{"compound": "La₄Co₃RhGe₄ (lanthanum cobalt rhodium germanide)", "space_group": "P4̄2m, no. 111", "method": "r2SCAN meta-GGA", "magnetization M [μB/atom]": 0.07}
{"compound": "Sr₂Cu₃Co₂N₃ (strontium copper cobalt nitride)", "space_group": "P4/nmm, no. 129", "method": "r2SCAN meta-GGA", "remark": "the magnetic order is undecided", "magnetization M [μB/atom]": 0.00}
{"compound": "calcium magnesium oxide", "space_group": "P4/nmm, no. 129", "method": "r2SCAN meta-GGA", "magnetization M [μB/atom]": 0.00}
{"compound": "Mn₂CoAlC (manganese cobalt aluminum carbide)", "space_group": "P4/mmm, no. 123", "method": "r2SCAN meta-GGA", "magnetization M [μB/atom]": 1.44}
{"compound": "ZnSn2SiO5", "space_group": "P21", "method": "r²SCAN+rVV10", "magnetization M [μB/atom]": 0.00}
{"compound": "Y₂Ni₂O₅ (yttrium nickel oxide)", "space_group": "P2₁, no. 4", "method": "r²SCAN+U", "magnetization M [μB/atom]": 0.00}
{"compound": "Ti₂GaB₂ (titanium gallium boride)", "space_group": "P6̄m2, no. 187", "method": "r2SCAN meta-GGA", "magnetization M [μB/atom]": 0.00}
{"compound": "Sc-Sn-Bi compound ScSn₂Bi₃", "space_group": "P3m1, no. 156", "method": "r²SCAN+rVV10", "magnetization M [μB/atom]": 0.00}
{"compound": "CuNi₃O₄ (copper nickel oxide)", "space_group": "C2/m, no. 12", "method": "r²SCAN+U", "magnetization M [μB/atom]": 0.00}
{"compound": "Sm₁₆AsS₁₅", "space_group": "Pmmm, no. 47", "method": "r2SCAN meta-GGA", "remark": "4f moments left out", "magnetization M [μB/atom]": 0.00}
{"compound": "BaY₂Te₄ (barium yttrium telluride)", "space_group": "Pnma, no. 62", "method": "r2SCAN meta-GGA", "magnetization M [μB/atom]": 0.00}
{"compound": "Gd₃In₅O₁₂ (gadolinium indium oxide)", "space_group": "Ia3̄d, no. 230", "method": "r2SCAN meta-GGA", "remark": "the magnetic order is undecided", "magnetization M [μB/atom]": 1.05}
{"compound": "Nb₆C (niobium carbide)", "space_group": "C2/m, no. 12", "method": "r2SCAN meta-GGA", "magnetization M [μB/atom]": 0.00}
{"compound": "PAt₃O₄", "space_group": "R3, no. 146", "method": "r²SCAN+rVV10", "magnetization M [μB/atom]": 0.00}
{"compound": "Pt₂Se (platinum selenide)", "space_group": "R3̄m, no. 166", "method": "r²SCAN+rVV10", "magnetization M [μB/atom]": 0.00}
{"compound": "CoSnNbO6", "space_group": "P2", "method": "r²SCAN+U+rVV10", "magnetization M [μB/atom]": 0.00}
{"compound": "Tm₄LuOsTe₄ (thulium lutetium osmium telluride)", "space_group": "P1̄, no. 2", "method": "r²SCAN+rVV10", "remark": "4f moments left out", "magnetization M [μB/atom]": 0.05}
{"compound": "InSi₂Sb", "space_group": "P3̄m1, no. 164", "method": "r²SCAN+rVV10", "magnetization M [μB/atom]": 0.00}
{"compound": "ZrCo3Rh4", "space_group": "P4/mmm", "method": "r2SCAN meta-GGA", "magnetization M [μB/atom]": 1.04}
{"compound": "Sr₂AlS₃ (strontium aluminum sulfide)", "space_group": "Pmc2₁, no. 26", "method": "r2SCAN meta-GGA", "magnetization M [μB/atom]": 0.00}
{"compound": "BaTi₈O₁₆ (barium titanium oxide)", "space_group": "C2/c, no. 15", "method": "r²SCAN+U", "magnetization M [μB/atom]": 0.00}
{"compound": "Cu₂FeSc₂O₆ (copper iron scandium oxide)", "space_group": "P2/m, no. 10", "method": "r²SCAN+U", "magnetization M [μB/atom]": 0.00}
{"compound": "Co₂TiSi (cobalt titanium silicide)", "space_group": "Pnma, no. 62", "experiment": "Co2TiSi (Fm-3m): saturation moment per atom 0.4725 μB (polycrystal, 2 K, SQUID-VSM saturation magnetization)", "method": "r2SCAN meta-GGA", "remark": "the magnetic order is undecided", "magnetization M [μB/atom]": 0.00}
{"compound": "YbHgCl₂ (ytterbium mercury chloride)", "space_group": "P3̄m1, no. 164", "method": "HSEsol", "magnetization M [μB/atom]": 0.00}
{"compound": "Ga4O5", "space_group": "C2/c", "method": "r2SCAN meta-GGA", "magnetization M [μB/atom]": 0.00}
{"compound": "LuMoO₄F", "space_group": "P2₁/c, no. 14", "method": "HSE06 hybrid DFT", "magnetization M [μB/atom]": 0.00}
{"compound": "Fe2S3", "space_group": "R-3c", "method": "r²SCAN+rVV10", "magnetization M [μB/atom]": 0.00}
{"compound": "GaHfN2", "space_group": "Cm", "method": "r2SCAN meta-GGA", "magnetization M [μB/atom]": 0.00}
{"compound": "Sr₃RuO₅ (strontium ruthenium oxide)", "space_group": "P4/nbm, no. 125", "method": "r2SCAN meta-GGA", "remark": "the magnetic order is undecided", "magnetization M [μB/atom]": 0.22}
{"compound": "Ac₄Fe₄NiGe₇ (actinium iron nickel germanide)", "space_group": "Cm, no. 8", "method": "r2SCAN meta-GGA", "remark": "the magnetic order is undecided", "magnetization M [μB/atom]": 0.66}
{"compound": "TaFe₂As₃ (tantalum iron arsenide)", "space_group": "Pmn2₁, no. 31", "method": "r²SCAN+rVV10", "remark": "the magnetic order is undecided", "magnetization M [μB/atom]": 0.01}
{"compound": "AlSiAsTe", "space_group": "F4̄3m, no. 216", "method": "HSE06 hybrid DFT", "magnetization M [μB/atom]": 0.00}